Calculated properties

## orthorhombic silver tantalate
HSE06 results
formation energy: -2.09 eV per atom

## CaPtIn₂(1 1 2) slab (space group No. 63)
r2SCAN results
surface energy: 0.90 J/m²

## AgIn5Te8 (space group P-42m)
Boltzmann equation in the hybrid HSE06 results
share of the lattice thermal conductivity that is tunnelling between modes at 300 K by the Boltzmann equation in HSE06: 3.84 %
ratio of the best direction's lattice thermal conductivity to the worst's at 300 K by the Boltzmann equation in HSE06: 1.93
lattice thermal conductivity in HSE06 at 300 K in the worst direction: 1.28 W/(m K)
mean width of the phonons, as a share of their frequency, at 300 K by the Boltzmann equation in HSE06: 1.54 %
mean lattice thermal conductivity at 300 K by the Boltzmann equation in HSE06: 2.07 W/(m K)
experimental value: thermal conductivity = 1.08 W/(m K) (polycrystal, 295 K, laser flash)

## Ag2HgGeSeS3 (space group Cm)
HSE06, with r2SCAN's spin-orbit correction results
calculated band gap in the photodiode: 1.10 eV

## Ti₃O₂(101̄4) slab (space group No. 167)
r2SCAN results
work function: 2.98 eV

## Ta₃In (space group No. 223)
optB86b-vdW results
formation energy: 0.13 eV per atom

## Na₃MoO₄ (space group No. 31)
r2SCAN+U+rVV10 results
bulk modulus: 43 GPa

## epsilon-indium monoselenide
r2SCAN+rVV10 results
density: 5.47 g/cm³
energy above competing phases: -42 meV/atom
cohesive energy: 3.33 eV/atom
experimental value: InSe (phase not stated): density = 5560 kg/m³

## Pd₄Cu (space group No. 139)
r2SCAN results
root-mean-square Fermi velocity: 3.88 10⁵ m/s
plasma frequency along a: 6.14 eV
plasma frequency along b: 6.14 eV
plasma frequency along c: 5.54 eV

## Ca5Al6O14 (space group Cmc21)
HSE06 results
calculated least direct gap: 6.00 eV

## chalcopyrite MgSnAs₂
r2SCAN results
shear modulus: 25 GPa
Young's modulus: 65 GPa

## hcp Hf (space group P63/mmc)
r2SCAN results
depth of absorption at 30.4 nm by TDDFT: 5.7 nm
depth of absorption at 58.4 nm by TDDFT: 46.2 nm
reflectance at 30.4 nm by TDDFT: 4.68 %
reflectance at 58.4 nm by TDDFT: 4.11 %

## inverse Heusler Fe2CoSi (space group F-43m)
r2SCAN results
volume: 10.8 Å³ per atom

## Ba₂ScO₄ (space group No. 139)
r2SCAN results
shear modulus: 45 GPa
Young's modulus: 117 GPa

## AcMg (space group No. 221)
r2SCAN results
density: 5.92 g/cm³
energy above competing phases: 9 meV/atom
cohesive energy: 2.72 eV/atom
states at Fermi level: 1.00 per eV per atom

## langasite-type Sr₃Fe₃TaSi₂O₁₄
r2SCAN+U results
remark: without LO-TO splitting
highest zone-center phonon frequency: 987 cm⁻¹